Simulation summary

## BaRuO3 (barium ruthenate) [P63mc, #186], +1.5% (10-10) biaxial strain
DFT (PBEsol) results
average volume per atom: 14.6 Å³/atom
lab value: unstrained BaRuO3 (R-3m): volume = 13.78 Å³/atom (diffraction)

## LaAsO3 [R3m, #160]
DFT-LDA results
remark: doubtful: it relaxed to a cell whose proportions differ from the given one's by over 8%
CBM effective mass: 1.03 m_e

## YScO4 [Cm, #8], -0.5% (001) biaxial strain
r2SCAN meta-GGA results
remark: doubtful
CBM effective mass: 5.13 m_e

## TiIr4Ge3 [I4/mmm, #139]
HSE06 hybrid DFT results
N(E) within ~0.2 eV of E_F: 0.529 states/eV per atom